Computed values

FePS3 (space group C2/m), -1.2% biaxial strain in the (001) plane by HSE (remark: not the ground state; doubtful: the step to a band edge, which was taken from another method's bands, may not hold here) → theoretical band gap 2.66 eV
h-NSc (space group P6_3/mmc) by GGA-PBEsol → average volume per atom 13.2 Å³/atom; vs measured: NSc (Fm-3m): volume 10.94 Å³/atom (diffraction)
GaLiO2 (space group Cmmm) by vdW-DF-cx → formation energy per atom -2.07 eV atom⁻¹
FeNaO2 (space group C2/m), +2% biaxial strain in the (001) plane, other dimensions held by r²SCAN → theoretical band gap 0.87 eV
MoCrC2 (space group P-3m1) by GGA-PBEsol → formation energy per atom -0.02 eV atom⁻¹
rock-salt ClNa by CHGNet 0.3.0 (machine-learned potential) → average volume per atom 23.1 Å³/atom; vs measured: volume 22.43 Å³/atom (diffraction)
Cu3F8Li2Mn (space group R-3m) by PBE+U → largest atomic spin magnetic moment 4.670 Bohr magnetons
TiCrAlC (space group P-3m1), +2% biaxial strain in the (0001) plane by WC → average volume per atom 12.6 Å³/atom
Ba2TaRuO6 (space group P4/mmm) by MACE-MPA-0 (machine-learned potential) → average volume per atom 14.0 Å³/atom
N2TiZr (space group P-6m2), started as P-6m2 by r²SCAN → average volume per atom 10.8 Å³/atom
AuO2Y (space group P3m1), on the lattice of AuBiO2 by GGA-PBEsol → mean nearest-neighbour (NN) spacing 2.252 Å, avg. NN distance at the Y site (4 neighbors) 2.290 Å
As3GaIn2 (space group P3m1) by PET-MAD-S 1.6 (machine-learned potential) → average volume per atom 26.6 Å³/atom
Ge3N8PbSiSn (space group Pm) by optB88-vdW → theoretical band gap 0.70 eV
GeSi2S6 (space group C222) by GGA-PBE → formation energy per atom -0.30 eV atom⁻¹
BaMoSe4 (space group I4_1/a) by WC → formation energy per atom -0.82 eV atom⁻¹
AgNO2 (space group Imm2), +2.4% uniaxial strain along [100], other dimensions held by rev-vdW-DF2 → effective mass of electrons 1.65 m_e
NiRu3 (space group Cmc2_1), -2% uniaxial strain along [001] by PET-OMat-S (machine-learned potential) → average volume per atom 13.0 Å³/atom
ScCoBC (space group P4mm) by GGA-PBEsol → average volume per atom 10.5 Å³/atom
zinc-blende HgSe, +2.4% biaxial strain in the (111) plane, other dimensions held by r²SCAN → frequency of the lowest Γ-point optical mode (negative values denote imaginary frequencies) 99.32 cm⁻¹
t-HfO2, -1% uniaxial strain along [001] by GGA-PBEsol → energy difference ΔE with respect to the unstrained lattice 1.249 meV atom⁻¹, stress along the uniaxial loading direction (positive for tension) -3.440 GPa
NbO6Sr2Zr (space group I4/m) by r²SCAN → mass per unit volume 5.582 g cm⁻³, mean nearest-neighbour (NN) spacing 2.155 Å, cell length a 5.732 Å, c 8.245 Å, min. NN distance for Nb 2.021 Å
Na3OCl (space group Pm-3m), +2% biaxial strain in the (001) plane, other dimensions held by MACE-MPA-0+D3(BJ) (machine-learned potential) → energy difference ΔE with respect to the unstrained lattice 3.258 meV atom⁻¹, average in-plane stress (tensile positive) 1.342 GPa
CHfNNb (space group C2) by RPBE → DOS within ~0.4 eV of EF 0.318 states/eV per atom
Zr2SSe3 (space group P-3m1), P-3m1 order with 12% unlike pairs by GFN1-xTB (tight binding) (remark: doubtful: it relaxed to a cell whose proportions differ from the given one's by over 8%) → total energy with respect to the P3m1-ordered phase -0.436 meV atom⁻¹
CdO3Sn (space group C2/m) by GGA-PBEsol → theoretical band gap 0.40 eV; vs measured: CdO3Sn (Pnma): band gap 3.0 eV (powder)
CuSbS2 (space group P3m1) by r²SCAN → DOS within ~0.2 eV of EF 0.600 states/eV per atom, Fermi-surface average of vF 3.928 10⁵ m/s
AgCl6Cs2Y (space group Fm-3m), on the lattice of Cs2NaYCl6 by GGA-PBEsol → static k value 12.6
C2SiW (space group P-4m2) by r²SCAN → total density of states (TDOS) at EF 0.695 states/eV per atom, Fermi-surface average of vF 4.061 10⁵ m/s
H2NaO2Tl (space group Pm) by MACE-MPA-0 (machine-learned potential) (remark: doubtful: it relaxed to a cell whose proportions differ from the given one's by over 8%) → Voigt–Reuss–Hill shear modulus 4.32 GPa, E_VRH 10.90 GPa, ν_VRH 0.262, aggregate compressional wave velocity VP 1.788 km/s, transverse elastic wave velocity in the polycrystal 1.016 km/s, θD from the mean sound velocity 130.1 K
CdCl2 (space group R-3m), +2% biaxial strain in the (0001) plane by r2SCAN+D3(BJ)-ATM (remark: without LO-TO splitting) → highest phonon wavenumber at q = 0 (without LO–TO splitting) 225 cm⁻¹
CrMoN2 (space group R-3m) by r²SCAN (remark: not the ground state) → DOS within ~0.2 eV of EF 0.430 states/eV per atom, Fermi-surface average of vF 4.803 10⁵ m/s, spin polarization near EF 29.88 %, largest atomic spin magnetic moment 2.776 Bohr magnetons
GeSi2 (space group P-3m1), -1.2% uniaxial strain along [1-100] by GGA-PBEsol → average volume per atom 20.7 Å³/atom